DFT results

Task: estimate the MACE-MPA-0 (machine-learned potential) result for WB4 (Immm) (-1.5% biaxial strain in the (001) plane) (remark: without LO-TO splitting).
Answer: highest phonon wavenumber at q = 0 (without LO–TO splitting) 802 cm^-1

Task: estimate the GGA-PBE result for δ-H2Ti ((110)-plane biaxial strain: -2.25%) (remark: doubtful).
Answer: average Fermi velocity 2.045 10⁵ m/s

Task: estimate the GGA-PBEsol result for a freestanding sheet of As2Se3 (uniaxial Δa/a0 = +0.8%, with a the shortest lattice vector).
Answer: calculated bandgap 1.46 eV

Task: estimate the GGA-PBEsol result for As3K5Sn (P2_1/c) (biaxially strained by +1% in the (001) plane, cell otherwise fixed).
Answer: electron band mass 0.13 m0

Q: What does PBE+D3(BJ) give for GaNaSeTe (P-6m2) (same cell size and shape as InGaSeTe)?
A: The ⟨dNN⟩ is 2.648 Å and the mean distance d_avg of the 4 nearest atoms from the Na site is 2.906 Å.

Measurements on CrTe1.6 (alloy, C2/m) at ambient pressure find a saturation moment per atom of 0.9231 μB (saturation magnetization).
Q: What does HSE give for Cr5Te8 (P-3m1) (P = 2 GPa)?
A: The magnetic moment per atom is 1.13 μ_B/atom.

Task: estimate the GGA-PBE result for MoRu6Si6 (P6/mmm) (same cell size and shape as Ni6MoSi6).
Answer: ⟨dNN⟩ 2.362 Å and mean distance d_avg of the 10 nearest atoms from the Ru site 2.424 Å

Task: estimate the rVV10 result for SiSnTe (P4/nmm).
Answer: mean atomic volume 26.6 A^3/atom

Q: What does AM05 give for O6RuSr2Ti (P4/mmm) (P = 2 GPa)?
A: The calculated bandgap is 0.00 eV.

Q: What does PET-OMat-S (machine-learned potential) give for ZnGeN2 (P3m1)?
A: The elastic stiffness constant C44 is 67.68 GPa, the Poisson's ratio (Voigt–Reuss–Hill average) is 0.263, the longitudinal acoustic velocity (polycrystalline average) is 6.574 km s⁻¹, the transverse elastic wave velocity in the polycrystal is 3.727 km s⁻¹ and the Debye temperature (elastic) is 539.4 K.

Task: estimate the SevenNet-l3i5 (machine-learned potential) result for ordered Cd0.2Hg0.8Se (Imm2) (remark: without LO-TO splitting).
Answer: highest phonon wavenumber at q = 0 (without LO–TO splitting) 172 cm^-1

Task: estimate the MACE-MPA-0 (machine-learned potential) result for Nb6AsP5 (Imm2) (+2.4% uniaxial strain along [010]).
Answer: strain energy Es 7.305 meV atom⁻¹ and tension-positive uniaxial stress 6.030 GPa